Calculated properties

[r²SCAN] PdNi4 (R-3m): net spin moment = 0.7 Bohr magnetons per atom
[MACE-MPA-0 (machine-learned potential)] InAlO3 (R32): GH = 86.36 GPa, Young's modulus (Voigt–Reuss–Hill average) = 224.4 GPa, c11 = 331.6 GPa, c12 = 156.4 GPa, c13 = 109.4 GPa, c33 = 277.4 GPa
[PBE] InI3O9 (P63): volume per atom = 17 Å³ per atom [experimental value: volume 15.97 Å³/atom (293 K, diffraction)]
[r²SCAN] La2HfTiO7 (Imma): ΔEf = -3.8 eV per atom